First-principles data

* ordered GeS0.25Se0.75 (space group Pm): HSE06@PBE theoretical Eg 1.3 eV; vs experimental value: GeS0.25Se0.75 (alloy, Pnma): band gap = 1.27 eV (nanostructure, diffuse reflectance)
* Mn3S2Se (space group I-4m2): DFT-PBE (remark: not the ground state) lattice constant a 4.057 Å, c-axis lattice parameter 17.19 Å, mass density 3.613 g/cm^3, mean NN distance 2.466 Å, minimum first-shell distance around Se 2.556 Å, longest Se–X distance (X = first-shell neighbor) 2.556 Å
* PdCo2 (space group Immm): DFT-PBEsol lattice constant a 2.589 Å, b-axis lattice constant 3.495 Å, c-axis lattice parameter 7.913 Å, mass density 10.40 g/cm^3, mean NN distance 2.487 Å, minimum first-shell distance around Pd 2.549 Å
* tetragonal WB: DFT-PBE average volume per atom 10 Å^3/atom; vs experimental value: volume = 10.27 Å³/atom (diffraction)
* SnFe6Ge2Si3 (space group P3m1), ε_[0001] = +3.6%, uniaxial: DFT-r2SCAN magnetic moment per atom 0.9 Bohr magnetons per atom
* In6P5As (space group Pm): GFN1-xTB (tight binding) wavenumber of the lowest-lying optical phonon at the Brillouin zone centre (negative if imaginary) 32.18 cm^-1
* ordered AlTe0.5Se0.5 (space group R3m): PBE+D3 elastic stiffness c13 11.36 GPa, elastic stiffness c33 34.82 GPa, elastic stiffness c44 8.09 GPa, polycrystalline Poisson's ratio ν (Hill average) 0.262
* NbZrHf2O8 (space group Pmm2), (010)-plane biaxial strain: -1.2%: DFT-PBE (remark: doubtful) near-Fermi-level density of states (DOS, window half-width ≈ 0.4 eV) 0.260 states/eV per atom
* Pd3MnB2C2 (space group P-6m2): DFT-PBEsol magnetic moment per atom 0.2 Bohr magnetons per atom
* LaInSc2O6 (space group R3): MACE-MPA-0 (machine-learned potential) elastic stiffness c44 42.39 GPa
* Cu5Ni3 (space group Cm), (001) biaxial strain, ε∥ = +2.25%, ε⊥ = 0: DFT-PBEsol mean in-plane normal stress in the tension-positive convention 8.498 GPa
* MnLuGe2 (space group Cmmm): DFT-PBE formation energy from the elements -0.5 eV atom⁻¹
* In4GaP5 (space group R3m): MACE-MPA-0 (machine-learned potential) elastic stiffness c44 26.32 GPa
* InCuSSe (space group R3m): PBE+D4 theoretical Eg 0.0 eV; vs experimental value: InCuSSe (alloy, I-42d): band gap = 1.2 eV
* ordered In0.75Ga0.25Se0.5S0.5 (space group R3m), (0001)-plane biaxial strain: +0.8%: rev-vdW-DF2 average volume per atom 27 Å^3/atom
* Al2InYAs4 (space group P4/mmm): DFT-r2SCAN near-Fermi-level density of states (DOS, window half-width ≈ 0.2 eV) 0.305 states/eV per atom
* Sn3S2Se4, 2D sheet: PW91 (remark: doubtful) electron affinity 5.3 eV
* ZrSi3C2Ge2 (space group P3m1): DFT-PBE formation energy from the elements 0.1 eV atom⁻¹
* Nb2SSe2Te (space group P3m1), -0.5% biaxial strain in the (0001) plane: DFT (LDA) near-Fermi-level density of states (DOS, window half-width ≈ 0.2 eV) 0.972 states/eV per atom
* Mn2Lu3O7 (space group I4/mmm): PBE+U average volume per atom 12 Å^3/atom
* InSbS3, sheet, on the lattice of BiSbS3: DFT-HSE06 (remark: doubtful) IP 6.7 eV
* TiGeSiN4 (space group Pm): DFT-PBEsol mean Ti-site bond distance (CN = 4) 1.873 Å
* Zn6S3Se2Te (space group P3m1): DFT-PBE average volume per atom 23 Å^3/atom
* zinc-blende InSb (space group F-43m): DFT-HSE06 theoretical Eg 0.2 eV; vs experimental value: band gap = 0.17 eV (ZnS type, 298 K)
* Cu3Ir3Mn2 (space group P-4m2), at 15 GPa: WC near-Fermi-level density of states (DOS, window half-width ≈ 0.2 eV) 0.697 states/eV per atom, spin polarization P close to the Fermi level 33.73 %, largest on-site spin moment 2.904 μB
* MgZnO2 (space group P-4m2): MACE-MPA-0 (machine-learned potential) average volume per atom 12 Å^3/atom
* monoclinic MnSb2S4 (space group C2/m), +1.5% biaxial strain in the (001) plane: r2SCAN+rVV10 magnetic moment per atom 0.7 Bohr magnetons per atom
* Ni3CoGeSi3 (space group Pm): DFT-PBE near-Fermi-level density of states (DOS, window half-width ≈ 0.2 eV) 0.277 states/eV per atom
* LuCsC2O6 (space group C2/c): HSE06@PBE theoretical Eg 6.5 eV
* B19 Mg0.5Cd0.5: DFT (LDA) near-Fermi-level density of states (DOS, window half-width ≈ 0.4 eV) 0.272 states/eV per atom, unscreened plasma energy averaged over polarisation directions 6.957 eV, direction-averaged ρλ 12.33 10⁻¹⁶ Ω m²
* ZrAu2 (space group I4/mmm): PET-OMAD-S (machine-learned potential) formation energy from the elements -0.6 eV atom⁻¹
* Ru3LaSi2 (space group P6/mmm): DFT-PBE near-Fermi-level density of states (DOS, window half-width ≈ 0.2 eV) 0.930 states/eV per atom